Computed values

| crystal | symmetry | experiment | functional | remark | energy of formation [eV/atom] |
|---|---|---|---|---|---|
| Zr₂VB₆ | R3̄m, no. 166 | - | r²SCAN | doubtful: it includes the strain energy of another functional's geometry | -0.88 |
| triniobium aluminide (Nb₃Al) | Immm, no. 71 | Nb3Al (Pm-3n): formation enthalpy = -77 kJ/mol (powder, 298 K, Knudsen effusion vapour pressure) | GGA-PBEsol | - | -0.10 |
| Zr₂HfC₃ | P3̄m1, no. 164 | - | PBEsol+SOC | doubtful: it includes the strain energy of another functional's geometry | -0.96 |
| AuCu3-type ScIn₃ | - | - | GGA-PBEsol | - | -0.37 |
| cubic cesium strontium chloride | Pm3̄m, no. 221 | - | MACE-MPA-0+D3(BJ) (machine-learned potential) | - | -2.53 |
| ordered K₀.₂₅Li₀.₇₅Br | Pm3̄m, no. 221 | - | GGA-PBEsol | - | -1.60 |
| SrSnGe | P6̄m2, no. 187 | - | GGA-PBE | - | -0.41 |
| SnCdZnTe3 | P3m1 | - | GGA-PBEsol | - | -0.20 |
| YTaS₄ | P2/c, no. 13 | - | rSCAN | doubtful: it includes the strain energy of another functional's geometry | -1.59 |
| zinc-blende cadmium selenide | F4̄3m, no. 216 | CdSe (α, P63mc): formation enthalpy = -146.2 kJ/mol (298.15 K, vapour pressure) | PET-OMAD-S (machine-learned potential) | - | -0.57 |
| Ti2VCN2 | I4mm | - | PET-OMat-S (machine-learned potential) | - | -1.26 |
| Nb₄Fe₄SbAs₃ | P4̄3m, no. 215 | - | GGA-PBEsol | - | -0.53 |
| rock-salt TaC | Fm-3m | formation enthalpy = -143.09 kJ/mol, or -0.74153 eV/atom (298 K) | GGA-PBEsol | - | -0.68 |
| ordered Cd₀.₇₅Hg₀.₂₅S | P4̄3m, no. 215 | - | GGA-PBEsol | - | -0.51 |
| RuRh₃ | Pm3̄m, no. 221 | - | SCAN | - | 0.05 |
| K2NiF4-type cesium tetrachlorocadmate | I4/mmm, no. 139 | formation enthalpy = -1326 kJ/mol (powder, 298.1 K, solution calorimetry) | GGA-PBEsol | - | -1.69 |
| Ta₂WRu | P4/mmm, no. 123 | - | MACE-MPA-0 (machine-learned potential) | - | -0.29 |
| ordered Mg₀.₅Zn₀.₅O | R3̄m, no. 166 | - | GGA-PBEsol | - | -2.11 |
| Ti₂Ag | I4/mmm, no. 139 | formation enthalpy = -6.901 kJ/mol, or -0.02384 eV/atom (powder, direct synthesis calorimetry) | DFT-LDA | - | -0.10 |
| H-phase Ti₂AlC | - | - | MACE-MPA-0 (machine-learned potential) | - | -0.74 |
| WSi | Pm3̄m, no. 221 | - | r²SCAN | - | 0.21 |
| TiRuNiAl | P4mm, no. 99 | - | GGA-PBEsol | - | -0.67 |
| TiNbC2 | P-3m1 | - | r²SCAN | - | -0.48 |
| ordered Sn₀.₂₅Si₀.₇₅ | P3m1, no. 156 | - | vdW-DF-cx | - | 0.15 |
| Sr2ZnAs2 | I4/mmm | - | rev-vdW-DF2 | - | -0.87 |
| Ba3Li | Fm-3m | - | GGA-PBEsol | - | 0.12 |
| Pd₂AgSn | P6̄m2, no. 187 | - | GGA-PBE | - | -0.13 |
| ordered Ta₀.₅Nb₀.₅P | P6̄m2, no. 187 | - | GGA-PBEsol | - | -1.06 |
| CsO3Cl | R3m | formation enthalpy = -412 kJ/mol (at 298 K) | MACE-MPA-0+D3(BJ) (machine-learned potential) | - | -1.04 |
| NaSrAs | P-62m | - | rev-vdW-DF2 | - | -0.89 |
| BInN₂ | I4̄2d, no. 122 | - | r²SCAN | doubtful: it includes the strain energy of another functional's geometry | -0.37 |
| MoCo₂Ag | P4/mmm, no. 123 | - | GGA-PBE | - | 0.51 |